{"compound": "SSnTe", "space_group": "P2/m, #10", "method": "HSE03+SOC", "mean density of states in a window of roughly ±0.2 eV centred on E_F [states/eV per atom]": 0.115}
{"compound": "LaCu2Ga2", "space_group": "P4/nmm", "method": "DFT (PBEsol)", "mean density of states in a window of roughly ±0.2 eV centred on E_F [states/eV per atom]": 0.642}
{"compound": "Au₅SrZn", "space_group": "I4̄m2, #119", "system": "pressure: 10 GPa", "method": "DFT (PBEsol)", "remark": "doubtful", "mean density of states in a window of roughly ±0.2 eV centred on E_F [states/eV per atom]": 0.424}
{"compound": "AgAs₃Ge₂", "space_group": "Imm2, #44", "method": "DFT (PBEsol)", "mean density of states in a window of roughly ±0.2 eV centred on E_F [states/eV per atom]": 0.164}
{"compound": "Al₃MgSr₂", "space_group": "Cm, #8", "method": "HSE06 hybrid DFT", "mean density of states in a window of roughly ±0.2 eV centred on E_F [states/eV per atom]": 0.377}
{"compound": "W₂Zr₃", "space_group": "I4/mmm, #139", "method": "DFT-LDA", "mean density of states in a window of roughly ±0.2 eV centred on E_F [states/eV per atom]": 1.430}
{"compound": "Ni", "space_group": "Im3̄m, #229", "method": "WC", "mean density of states in a window of roughly ±0.2 eV centred on E_F [states/eV per atom]": 1.811, "⟨v_F⟩ [10⁵ m/s]": 2.559, "spin polarization around the Fermi energy [%]": -51.98, "maximum site-projected spin moment [μ_B]": 0.525, "experimental value": "Ni (Fm-3m): ordered moment 0.6 μB (for Ni, reduced to saturation at 0 K)"}
{"compound": "A15 SnV₃", "method": "LAK", "mean density of states in a window of roughly ±0.2 eV centred on E_F [states/eV per atom]": 1.263}
{"compound": "Fe₇Pt", "space_group": "Pmmm, #47", "method": "rVV10", "mean density of states in a window of roughly ±0.2 eV centred on E_F [states/eV per atom]": 0.828, "spin polarization around the Fermi energy [%]": -11.10, "maximum site-projected spin moment [μ_B]": 2.806, "MAE per atom (> 0 for easy axis) [meV per atom]": 0.024, "K_u [MJ/m³]": 0.312, "M_orb for the most magnetic atomic species [μ_B]": 0.067}
{"compound": "Fe₂Pt₇", "space_group": "P3̄1m, #162", "system": "uniaxially strained by +1% along [0001]", "method": "BEEF-vdW", "mean density of states in a window of roughly ±0.2 eV centred on E_F [states/eV per atom]": 0.889, "spin polarization around the Fermi energy [%]": -27.21, "maximum site-projected spin moment [μ_B]": 3.107}
{"compound": "Ga₂S₂Te", "space_group": "R3̄m, #166", "system": "(0001) biaxial strain, ε_∥ = -3%, ε_⊥ = 0", "method": "HSE06+D3(BJ)", "mean density of states in a window of roughly ±0.2 eV centred on E_F [states/eV per atom]": 0.175}
{"compound": "BaYCuNiO5", "space_group": "P4mm", "method": "DFT-LDA", "mean density of states in a window of roughly ±0.2 eV centred on E_F [states/eV per atom]": 0.414}
{"compound": "OsPt₃Si₄Y₂", "space_group": "P4̄m2, #115", "system": "(001) biaxial strain, ε_∥ = +2.4%, ε_⊥ = 0", "method": "vdW-DF", "mean density of states in a window of roughly ±0.2 eV centred on E_F [states/eV per atom]": 0.319}
{"compound": "dhcp Al", "system": "(0001) biaxial strain, ε_∥ = +2.25%, ε_⊥ = 0", "method": "DFT (PBEsol)", "mean density of states in a window of roughly ±0.2 eV centred on E_F [states/eV per atom]": 0.407, "⟨v_F⟩ [10⁵ m/s]": 12.91, "elastic strain energy [meV per atom]": 9.771, "mean in-plane normal stress in the tension-positive convention [GPa]": 3.857}
{"compound": "Ge₂Mn₃Zn", "space_group": "P6/mmm, #191", "system": "same cell size and shape as Mn₃SnGe₂", "method": "r2SCAN meta-GGA", "mean density of states in a window of roughly ±0.2 eV centred on E_F [states/eV per atom]": 0.416, "spin polarization around the Fermi energy [%]": -18.16, "maximum site-projected spin moment [μ_B]": 2.991}
{"compound": "Ti2Fe2Ir2SnAl", "space_group": "P-4m2", "system": "-3% uniaxial strain along [110], other dimensions held", "method": "HISS", "mean density of states in a window of roughly ±0.2 eV centred on E_F [states/eV per atom]": 0.099, "spin polarization around the Fermi energy [%]": 98.74}
{"compound": "As₂Hf₆Ni", "space_group": "P6̄2m, #189", "system": "same cell size and shape as Ti₆NiAs₂", "method": "DFT (PBEsol)", "mean density of states in a window of roughly ±0.2 eV centred on E_F [states/eV per atom]": 0.624}
{"compound": "TiAgB", "space_group": "P-3m1", "method": "TPSS", "mean density of states in a window of roughly ±0.2 eV centred on E_F [states/eV per atom]": 0.536}
{"compound": "Al₆MgSc", "space_group": "P4/mmm, #123", "system": "+1% (001) biaxial strain", "method": "rev-vdW-DF2", "mean density of states in a window of roughly ±0.2 eV centred on E_F [states/eV per atom]": 0.439, "mean in-plane normal stress in the tension-positive convention [GPa]": 1.528}
{"compound": "AgAl₄Cu₂", "space_group": "Cmmm, #65", "method": "rSCAN", "mean density of states in a window of roughly ±0.2 eV centred on E_F [states/eV per atom]": 0.268}
{"compound": "FeGe₂Mg₆", "space_group": "P6̄2m, #189", "method": "r²SCAN+SOC", "mean density of states in a window of roughly ±0.2 eV centred on E_F [states/eV per atom]": 0.435, "maximum site-projected spin moment [μ_B]": 2.540, "maximum absolute local orbital moment [μ_B]": 0.088}
{"compound": "Al₂Ir₃Mn", "space_group": "P3̄m1, #164", "method": "r2SCAN meta-GGA", "mean density of states in a window of roughly ±0.2 eV centred on E_F [states/eV per atom]": 0.325, "spin polarization around the Fermi energy [%]": 62.83, "maximum site-projected spin moment [μ_B]": 3.684}
{"compound": "Cu₃Nb", "space_group": "Fm3̄m, #225", "method": "HSE06 hybrid DFT", "mean density of states in a window of roughly ±0.2 eV centred on E_F [states/eV per atom]": 0.219, "⟨v_F⟩ [10⁵ m/s]": 5.763}
{"compound": "FeCoPt5", "space_group": "R3m", "system": "+1% uniaxial strain along [0001]", "method": "optPBE-vdW", "mean density of states in a window of roughly ±0.2 eV centred on E_F [states/eV per atom]": 1.006, "spin polarization around the Fermi energy [%]": -21.78, "maximum site-projected spin moment [μ_B]": 2.897}